Simulation summary

When a P-for-Bi substitution (P(Bi)) in rhombohedral double perovskite Ba2BiSbO6 (1 in 4) is calculated with HSEsol, the calculated widest band gap in the vicinity of the Fermi level is 2.163 eV and the calculated HOMO-LUMO energy gap ΔEHL is 2.163 eV.
When normal spinel magnesium aluminate is calculated with HSE06, the calculated widest band gap in the vicinity of the Fermi level is 7.183 eV and the calculated HOMO-LUMO energy gap ΔEHL is 7.183 eV.
When a C-for-N substitution (C(N)) (site 1 of 6) in Sn2GeSi3N8 (Cm) (1 in 16) is calculated with DD-PBE0, the calculated widest band gap in the vicinity of the Fermi level is 1.084 eV, the total spin moment ms of the cell is 1 μB and the largest on-site spin moment is 0.284 μB.
When Se substituting for I in a sheet of CaTlTeI (1 in 9) is calculated with HSE06, the calculated widest band gap in the vicinity of the Fermi level is 1.998 eV, the calculated HOMO-LUMO energy gap ΔEHL is 0.879 eV, the total spin moment ms of the cell is 1 μB and the largest on-site spin moment is 0.593 μB.
We ran GAM on a neutral Zr-on-Ni antisite (site 1 of 2) in Ni2ZrSnO6 (R3) (40-atom cell) (remark: not the ground state) and found that its calculated widest band gap in the vicinity of the Fermi level is 0.848 eV and its calculated HOMO-LUMO energy gap ΔEHL is 0.000 eV.
We ran HISS on a Ta-for-Sn substitution (Ta(Sn)) in a sheet of SnTeS4 (1 in 12) (remark: doubtful) and found that its calculated widest band gap in the vicinity of the Fermi level is 0.944 eV.
When a neutral Te vacancy (V(Te)) in CdHg2SeTe2 (I-4m2) (30-atom cell) is calculated with EV93, the calculated widest band gap in the vicinity of the Fermi level is 0.690 eV and the calculated HOMO-LUMO energy gap ΔEHL is 0.690 eV.
We ran HISS+SOC on GaBAs2 (P3m1) and found that its calculated widest band gap in the vicinity of the Fermi level is 1.113 eV and its calculated HOMO-LUMO energy gap ΔEHL is 1.113 eV.
We ran HSE06 on a Zn-for-Ga substitution (Zn(Ga)) (site 3 of 4) in InGa4P4As (Cm) (1 in 12) and found that its calculated widest band gap in the vicinity of the Fermi level is 2.036 eV and its calculated HOMO-LUMO energy gap ΔEHL is 0.000 eV.
When Ca2GeS4 (Ama2) is calculated with TPSSh, the calculated widest band gap in the vicinity of the Fermi level is 3.399 eV and the calculated HOMO-LUMO energy gap ΔEHL is 3.399 eV.
We ran PBEsol on a Ga-for-Si substitution (Ga(Si)) (site 2 of 2) in ScSi2NbO8 (I-4) (1 in 4) and found that its calculated widest band gap in the vicinity of the Fermi level is 3.048 eV and its calculated HOMO-LUMO energy gap ΔEHL is 0.000 eV.
We ran HSE06 on Ga2Si2O7 (C2/m) and found that its calculated widest band gap in the vicinity of the Fermi level is 5.741 eV and its calculated HOMO-LUMO energy gap ΔEHL is 5.741 eV.
When Te substituting for Ta in Ta2VO6 (P42/mnm) (25% Te) is calculated with LDA (remark: not the ground state), the calculated widest band gap in the vicinity of the Fermi level is 1.358 eV and the calculated HOMO-LUMO energy gap ΔEHL is 0.000 eV.
When AgNCO (Cmcm) is calculated with HSE06+D3(BJ), the calculated widest band gap in the vicinity of the Fermi level is 3.335 eV and the calculated HOMO-LUMO energy gap ΔEHL is 3.335 eV. When it is measured, the optical gap is 4.0 eV (optical).
When Cd5ZnS2Te4 (Pm) is calculated with HISS, the calculated widest band gap in the vicinity of the Fermi level is 1.607 eV and the calculated HOMO-LUMO energy gap ΔEHL is 1.607 eV.
When a neutral N vacancy (V(N)) in Ga5N2As3 (C2) (30-atom cell) is calculated with HSE06, the calculated widest band gap in the vicinity of the Fermi level is 0.394 eV and the calculated HOMO-LUMO energy gap ΔEHL is 0.000 eV.